Q: What does r2SCAN+D3(BJ) give for tetragonal V2Se (P4/nmm) (in the unit cell of Ta2Se) (remark: without LO-TO splitting)?
A: The highest zone-center phonon is 319 cm-1.

Q: What does BEEF-vdW give for PbSnSeS (Pmm2) (+3% biaxial strain in the (100) plane) (remark: without LO-TO splitting)?
A: The highest zone-center phonon is 206 cm-1.

Task: estimate the r2SCAN result for chalcopyrite copper aluminum ditelluride (+3% (100) biaxial strain, out-of-plane dimension fixed) (remark: without LO-TO splitting).
Answer: highest zone-center phonon 300 cm-1

Q: What does HSE06 give for orthorhombic YGa (Cmcm) (in the unit cell of YSi) (remark: without LO-TO splitting)?
A: The highest zone-center phonon is 241 cm-1.

Task: estimate the PBEsol result for orthorhombic Sr2Au2AsPO8 (Amm2) (remark: without LO-TO splitting).
Answer: highest zone-center phonon 991 cm-1

Q: What does HSE06 give for trigonal Cu2Al3 (P-3m1) (under uniaxial strain of +2% in the [11-20] direction) (remark: without LO-TO splitting)?
A: The highest zone-center phonon is 347 cm-1.

Task: estimate the PBEsol result for CdZnS2 (P3m1) (remark: without LO-TO splitting).
Answer: highest zone-center phonon 335 cm-1

Task: estimate the HSE06 result for trigonal Be3Hg2ZnS6 (P3m1) (remark: without LO-TO splitting).
Answer: highest zone-center phonon 653 cm-1

Q: What does HSE12s give for CaF2-type nickel disilicide (remark: without LO-TO splitting)?
A: The highest zone-center phonon is 335 cm-1.

As measured, VS2 (P-3m1) has a highest zone-centre phonon of 390 cm⁻¹ (powder, 5 K, far-infrared absorption in a CsI pellet).
Q: What does rVV10 give for VS2 (P63mc) (remark: not the ground state; doubtful; without LO-TO splitting)?
A: The highest zone-center phonon is 422 cm-1.

Q: What does r2SCAN+D3(BJ)-ATM give for SrCaSc4O8 (F-43m) (remark: without LO-TO splitting)?
A: The highest zone-center phonon is 653 cm-1.

Task: estimate the HSE06+D3(BJ) result for rhombohedral In3GaSe2S2 (R3m) (+2% equibiaxial strain in (0001)) (remark: without LO-TO splitting).
Answer: highest zone-center phonon 289 cm-1

Task: estimate the r2SCAN result for trigonal Cd3Hg3S2Se4 (P-3m1) (in the unit cell of Cd3Sn3S2Se4) (remark: without LO-TO splitting).
Answer: highest zone-center phonon 230 cm-1

Task: estimate the MACE-MPA-0 (machine-learned potential) result for tetragonal Ba2PdAgC (P4/mmm) (remark: without LO-TO splitting).
Answer: highest zone-center phonon 594 cm-1

Task: estimate the PET-OMat-S (machine-learned potential) result for tetragonal V3Cr5 (P4/mmm) (remark: without LO-TO splitting).
Answer: highest zone-center phonon 334 cm-1

Task: estimate the MACE-MPA-0 (machine-learned potential) result for triclinic Sb3AsNb4O16 (P1) (remark: without LO-TO splitting).
Answer: highest zone-center phonon 868 cm-1

Task: estimate the PBEsol result for Zr4Fe2Ni2Bi3Sb (C2) (remark: without LO-TO splitting).
Answer: highest zone-center phonon 258 cm-1

Q: What does HSE03 give for NiAs-type SnCu (P63/mmc) (+2.4% biaxial strain in the (10-10) plane, other dimensions held) (remark: without LO-TO splitting)?
A: The highest zone-center phonon is 193 cm-1.

Q: What does HSE06 give for trigonal CoCu2In2 (P3m1) (at 16 GPa) (remark: without LO-TO splitting)?
A: The highest zone-center phonon is 262 cm-1.

Q: What does r2SCAN give for orthorhombic Mn2PtB2 (Cmmm) (remark: without LO-TO splitting)?
A: The highest zone-center phonon is 812 cm-1.

Q: What does r2SCAN give for rhombohedral In3AlP3As (R3m) (remark: without LO-TO splitting)?
A: The highest zone-center phonon is 389 cm-1.

Q: What does r2SCAN+rVV10 give for trigonal Hf3ZrSe8 (P-3m1) (at 2 GPa) (remark: without LO-TO splitting)?
A: The highest zone-center phonon is 274 cm-1.

Task: estimate the MACE-MPA-0 (machine-learned potential) result for orthorhombic PtNiCuAl3 (Amm2) (remark: without LO-TO splitting).
Answer: highest zone-center phonon 336 cm-1

Task: estimate the PBEsol result for MnPd8 (I4/mmm) (remark: without LO-TO splitting).
Answer: highest zone-center phonon 211 cm-1

Q: What does r2SCAN give for rhombohedral In3NO3 (R-3m) (remark: without LO-TO splitting)?
A: The highest zone-center phonon is 680 cm-1.

Task: estimate the PET-OMat-S (machine-learned potential) result for rhombohedral Hg2Be3S5 (R3m) (remark: without LO-TO splitting).
Answer: highest zone-center phonon 630 cm-1

Task: estimate the PBEsol result for hexagonal Al3NP2 (P63mc) (at 7.5 GPa) (remark: without LO-TO splitting).
Answer: highest zone-center phonon 750 cm-1

Q: What does vdW-DF-cx give for cubic IrSn2 (Fm-3m) (remark: without LO-TO splitting)?
A: The highest zone-center phonon is 151 cm-1.

Measurements on unstrained PbSe (Fm-3m) find a zone-centre TO phonon of 5.4 meV (far-infrared reflection).
Task: estimate the LDA result for rock-salt lead selenide (Fm-3m) (+6.75% shear, axes [110] and [001]) (remark: without LO-TO splitting).
Answer: highest zone-center phonon 73 cm-1

Q: What does r2SCAN give for rhombohedral LaLiSTe (R-3m) (+1.5% (10-10) biaxial strain, out-of-plane dimension fixed) (remark: without LO-TO splitting)?
A: The highest zone-center phonon is 298 cm-1.

Q: What does GFN1-xTB (tight binding) give for Ga2Al2As3Sb (C2) (-2% biaxial strain in the (001) plane) (remark: without LO-TO splitting)?
A: The highest zone-center phonon is 358 cm-1.

Q: What does r2SCAN give for orthorhombic Ta2AlCo5 (C222) (under uniaxial strain of +1.2% in the [100] direction) (remark: without LO-TO splitting)?
A: The highest zone-center phonon is 377 cm-1.